Simulation summary

Q: What does rev-vdW-DF2 give for GeSi3C3Sn [P3m1, #156]?
A: The lattice constant a is 3.218 angstrom, the lattice constant c is 25.40 angstrom, the ρ is 4.544 g/cm^3, the mean NN distance is 2.002 angstrom, the shortest Sn nearest-neighbour distance is 2.052 angstrom and the maximum first-shell bond length around tin is 2.269 angstrom.

Q: What does PBE give for Pb2CdSe3 [P-3m1, #164]?
A: The lattice constant a is 4.287 angstrom, the lattice constant c is 10.47 angstrom, the ρ is 7.607 g/cm^3 and the mean NN distance is 2.996 angstrom.

Task: estimate the PBEsol result for K2Hg3Te4 [P-43m, #215] (pressurized to 1 GPa).
Answer: lattice constant a 6.956 angstrom, ρ 5.872 g/cm^3, mean NN distance 2.981 angstrom and mean distance between the mercury site and the 4 closest atoms 2.994 angstrom

Q: What does PBE give for ordered NiSi0.25Ge0.75 [Pm, #6] ((001) in-plane biaxial strain of +1%)?
A: The lattice constant a is 5.404 angstrom, the b-axis lattice constant is 3.479 angstrom, the lattice constant c is 5.736 angstrom, the ρ is 7.405 g/cm^3, the mean NN distance is 2.343 angstrom and the shortest Ge nearest-neighbour distance is 2.352 angstrom.

Task: estimate the rev-vdW-DF2 result for PbReS2Se2 [P3m1] (at 6 GPa).
Answer: lattice constant a 3.532 angstrom, lattice constant c 11.08 angstrom, ρ 8.539 g/cm^3, mean NN distance 2.574 angstrom, shortest S nearest-neighbour distance 2.397 angstrom and maximum first-shell bond length around sulfur 2.644 angstrom

Task: estimate the PBE result for Co3NiSi8 [Pmmm, #47] (uniaxial strain ∥ [001]: +3%).
Answer: lattice constant a 3.799 angstrom, b-axis lattice constant 5.279 angstrom, lattice constant c 7.805 angstrom, ρ 4.883 g/cm^3, mean NN distance 2.321 angstrom and shortest Co nearest-neighbour distance 2.317 angstrom

Task: estimate the PBEsol result for AlB3P4 [P-43m, #215] (uniaxial strain ∥ [111]: +1.5%).
Answer: lattice constant a 4.801 angstrom, ρ 2.752 g/cm^3, mean NN distance 2.051 angstrom, shortest P nearest-neighbour distance 2.023 angstrom and maximum first-shell bond length around phosphorus 2.243 angstrom

Q: What does r2SCAN give for BaSr2Sn3O6 [C2, #5]?
A: The lattice constant a is 9.906 angstrom, the b-axis lattice constant is 5.854 angstrom, the lattice constant c is 7.328 angstrom, the ρ is 5.978 g/cm^3, the mean NN distance is 2.185 angstrom and the β (conventional cell) is 91.48 degrees.

Task: estimate the PBE+D3(BJ) result for InVN2Cl2 [Cm, #8] ((100) in-plane biaxial strain of -3%).
Answer: lattice constant a 17.41 angstrom, b-axis lattice constant 3.228 angstrom, lattice constant c 3.850 angstrom, ρ 4.064 g/cm^3, mean NN distance 2.053 angstrom and shortest N nearest-neighbour distance 1.642 angstrom

Task: estimate the rev-vdW-DF2 result for CuGaO2 [Cmc21] (-0.75% biaxial strain in the (001) plane).
Answer: lattice constant a 3.201 angstrom, b-axis lattice constant 5.545 angstrom, lattice constant c 10.87 angstrom, ρ 5.689 g/cm^3, mean NN distance 1.905 angstrom and shortest O nearest-neighbour distance 1.829 angstrom
Measurements on unstrained CuGaO2 (R-3m) find a density of 6.034 g/cm³ (X-ray).

Task: estimate the PBE+D3(BJ) result for Al2CO (aluminum monoxycarbide) [R3m, #160].
Answer: lattice constant a 3.228 angstrom, lattice constant c 15.14 angstrom, ρ 2.990 g/cm^3 and mean NN distance 1.913 angstrom
Experiment gives Al2CO (wurtzite, P63mc) a density of 3.09 g/cm³ (X-ray density).

Task: estimate the LDA result for WP2 (tungsten diphosphide) [Cmc21, #36].
Answer: lattice constant a 3.133 angstrom, b-axis lattice constant 11.08 angstrom, lattice constant c 4.934 angstrom, ρ 9.533 g/cm^3, mean NN distance 2.256 angstrom and shortest W nearest-neighbour distance 2.461 angstrom
When WP2 (Cmc21) is measured, a = 3.165, c = 4.973 Å (beta, orthorhombic, Cmc21 setting, on the paper's own axes) and the density is 9.17 g/cm³ (MoP2 type).

Q: What does PBEsol give for ordered Zr0.5Ti0.5Si [Pmc21, #26] (uniaxial strain ∥ [001]: -0.5%)?
A: The lattice constant a is 3.707 angstrom, the b-axis lattice constant is 5.143 angstrom, the lattice constant c is 6.706 angstrom, the ρ is 5.071 g/cm^3, the mean NN distance is 2.528 angstrom and the shortest Si nearest-neighbour distance is 2.421 angstrom.

Task: estimate the rev-vdW-DF2 result for ordered W0.5Mo0.5S1.5Se0.5 [R3m, #160] ((0001) in-plane biaxial strain of +1.5%).
Answer: lattice constant a 3.253 angstrom, lattice constant c 37.13 angstrom, ρ 6.661 g/cm^3, mean NN distance 2.447 angstrom, shortest Mo nearest-neighbour distance 2.429 angstrom and maximum first-shell bond length around molybdenum 2.430 angstrom

Q: What does PBEsol give for LiYSi2O6 [P4/mmm, #123] (pressurized to 4 GPa)?
A: The lattice constant a is 3.503 angstrom, the lattice constant c is 7.143 angstrom, the ρ is 4.699 g/cm^3, the mean NN distance is 1.890 angstrom and the mean distance between the lithium site and the 12 closest atoms is 2.533 angstrom.

Task: estimate the PBE result for ordered Ta0.5Nb0.5 [P4/nmm, #129] ((001) in-plane biaxial strain of -1%).
Answer: lattice constant a 3.280 angstrom, lattice constant c 13.43 angstrom, ρ 12.59 g/cm^3, mean NN distance 2.860 angstrom, shortest Ta nearest-neighbour distance 2.861 angstrom and maximum first-shell bond length around tantalum 2.870 angstrom

Q: What does PBEsol give for Ge3N4 (germanium nitride) [P31c, #159]?
A: The lattice constant a is 8.230 angstrom, the lattice constant c is 5.951 angstrom, the ρ is 5.212 g/cm^3, the mean NN distance is 1.836 angstrom, the shortest N nearest-neighbour distance is 1.829 angstrom and the maximum first-shell bond length around nitrogen is 1.852 angstrom.
In experiments on Ge3N4 (P31c), a = 8.202, c = 5.941 Å (α) and the density is 5.25 g/cm³ (α).

Q: What does PBE give for rock-salt TaC [Fm-3m]?
A: The lattice constant a is 4.477 angstrom, the ρ is 14.28 g/cm^3, the mean NN distance is 2.239 angstrom, the shortest Ta nearest-neighbour distance is 2.239 angstrom and the maximum first-shell bond length around tantalum is 2.239 angstrom.
When it is measured, a = 4.451 Å (B1) and the density is 14.5 g/cm³ (cubic, 293 K).

Task: estimate the PBEsol result for InAlSb2 [R-3m].
Answer: lattice constant a 4.105 angstrom, lattice constant c 20.79 angstrom, ρ 6.325 g/cm^3 and mean NN distance 2.887 angstrom

Q: What does PBE give for Sr2RuNbO6 [I4/m, #87]?
A: The lattice constant a is 5.642 angstrom, the lattice constant c is 8.046 angstrom, the ρ is 6.032 g/cm^3 and the mean NN distance is 2.131 angstrom.

Q: What does PBE give for ordered InP0.8As0.2 [Imm2, #44]?
A: The lattice constant a is 4.247 angstrom, the b-axis lattice constant is 21.23 angstrom, the lattice constant c is 5.999 angstrom, the ρ is 4.745 g/cm^3 and the mean NN distance is 2.589 angstrom.

Q: What does r2SCAN give for TiMo [Cmmm]?
A: The lattice constant a is 3.182 angstrom, the b-axis lattice constant is 4.665 angstrom, the lattice constant c is 4.273 angstrom, the ρ is 7.530 g/cm^3 and the mean NN distance is 2.664 angstrom.

Q: What does r2SCAN give for ordered Mg0.25Cd0.25Zn0.5S [P3m1, #156] ((0001) in-plane biaxial strain of +1%)?
A: The lattice constant a is 3.975 angstrom, the lattice constant c is 12.87 angstrom, the ρ is 3.731 g/cm^3, the mean NN distance is 2.383 angstrom, the shortest Zn nearest-neighbour distance is 2.330 angstrom and the maximum first-shell bond length around zinc is 2.403 angstrom.

Task: estimate the PBE result for Ge2HfSiN4O2 [P1, #1].
Answer: lattice constant a 5.221 angstrom, b-axis lattice constant 5.712 angstrom, lattice constant c 5.726 angstrom, ρ 4.832 g/cm^3, mean NN distance 1.768 angstrom and shortest Ge nearest-neighbour distance 1.785 angstrom

Q: What does PBEsol give for VMoO5 [I4mm] (at 5 GPa)?
A: The lattice constant a is 5.038 angstrom, the lattice constant c is 8.649 angstrom, the ρ is 3.432 g/cm^3, the mean NN distance is 1.783 angstrom and the mean distance between the vanadium site and the 5 closest atoms is 1.789 angstrom.

Q: What does PBE give for HfTa2NbN4 [Cmmm] (at 4.5 GPa)?
A: The lattice constant a is 6.254 angstrom, the b-axis lattice constant is 8.845 angstrom, the lattice constant c is 3.135 angstrom, the ρ is 13.20 g/cm^3, the mean NN distance is 2.205 angstrom and the shortest Nb nearest-neighbour distance is 2.224 angstrom.

Q: What does PBE give for 4H-silicon carbide ((0001) in-plane biaxial strain of +4.5%)?
A: The lattice constant a is 3.233 angstrom, the lattice constant c is 10.05 angstrom, the ρ is 2.927 g/cm^3, the mean NN distance is 1.907 angstrom, the shortest C nearest-neighbour distance is 1.904 angstrom and the maximum first-shell bond length around carbon is 1.964 angstrom.
Measurements on unstrained SiC (4H, P63mc) find a = 3.081, c = 10.085 Å and a density of 3.22 g/cm³ (298 K, from lattice parameters).

Task: estimate the PBEsol result for Ti2VPtGe4 [Pm, #6] (pressurized to 4 GPa).
Answer: lattice constant a 4.770 angstrom, b-axis lattice constant 3.698 angstrom, lattice constant c 6.903 angstrom, ρ 8.729 g/cm^3, mean NN distance 2.508 angstrom and avg. 1NN shell distance (Ge site) 2.622 angstrom

Task: estimate the PBEsol result for Ba2CaReS6 [I4/m, #87] (uniaxial strain ∥ [001]: -1%).
Answer: lattice constant a 6.877 angstrom, lattice constant c 10.08 angstrom, ρ 4.831 g/cm^3, mean NN distance 2.535 angstrom, shortest S nearest-neighbour distance 2.339 angstrom and maximum first-shell bond length around sulfur 2.356 angstrom

Task: estimate the PBE result for ordered Sn0.1Si0.4Ge0.5 [Imm2, #44].
Answer: lattice constant a 4.036 angstrom, b-axis lattice constant 20.20 angstrom, lattice constant c 5.712 angstrom, ρ 4.238 g/cm^3, mean NN distance 2.442 angstrom and shortest Si nearest-neighbour distance 2.419 angstrom

Q: What does r2SCAN give for B3N2P [P3m1]?
A: The lattice constant a is 2.782 angstrom, the lattice constant c is 13.76 angstrom, the ρ is 3.290 g/cm^3 and the mean NN distance is 1.624 angstrom.

Q: What does PBEsol give for Fe2Pt3Ni3 [P4mm] (-1% uniaxial strain along [001])?
A: The lattice constant a is 3.752 angstrom, the lattice constant c is 7.120 angstrom, the ρ is 14.46 g/cm^3, the mean NN distance is 2.512 angstrom, the shortest Fe nearest-neighbour distance is 2.446 angstrom and the maximum first-shell bond length around iron is 2.742 angstrom.